First-principles data

1. AgCuGa2Se4 (space group I-4, No. 82): PBE cell volume per atom 24.2 Å³/atom
2. ZrTiSi4 (space group Amm2, No. 38), at 8 GPa: CHGNet 0.3.0 (machine-learned potential) cell volume per atom 14.7 Å³/atom
3. BaSc2Si2O8 (space group P-3, No. 147), at the lattice parameters of BaAl2Si2O8: PBEsol mean nearest-neighbor separation 1.728 angstrom, mean Sc-site bond distance (CN = 4) 1.927 angstrom
4. cubic TiC: PBEsol cell volume per atom 9.9 Å³/atom; vs measured: volume 10.13 Å³/atom (diffraction)
5. NiPt (space group P3m1, No. 156), -1.6% (11-20) biaxial strain: PET-OMat-S (machine-learned potential) elastic strain energy 7.627 meV atom⁻¹, mean in-plane stress (negative in compression) -5.614 GPa
6. Ac2ZnSn (space group Fm-3m, No. 225), +0.5% (001) biaxial strain: PBEsol (remark: without LO-TO splitting) highest Γ-point phonon frequency 114 cm⁻¹
7. WZ InP, -0.8% strain applied along the [1-100] axis: HSE06@PBE theoretical min. direct gap 1.399 eV; vs measured: InP (P63mc): band gap 1.42 eV (nanostructure, 300 K, photoluminescence)
8. YScAlN3 (space group Imm2, No. 44): PET-OMat-S (machine-learned potential) (remark: without LO-TO splitting) highest Γ-point phonon frequency 595 cm⁻¹
9. NdAlO3 perovskite (space group R-3c, No. 167): PBE ΔEf -3.25 eV per atom; vs measured: formation enthalpy -1794.1 kJ/mol (perovskite, 298 K)
10. InGaY2N4 (space group P-42m): SevenNet-l3i5+D3(BJ) (machine-learned potential) ΔEf -0.84 eV per atom
11. Y4Al4Ge3Si (space group Amm2), +1% biaxial strain in the (001) plane: PBEsol DOS within ~0.4 eV of EF 0.310 states/eV per atom, elastic strain energy 2.100 meV atom⁻¹, mean in-plane stress (negative in compression) 1.767 GPa
12. Ti3Ga (space group I4/mmm, No. 139): PBEsol K0 127 GPa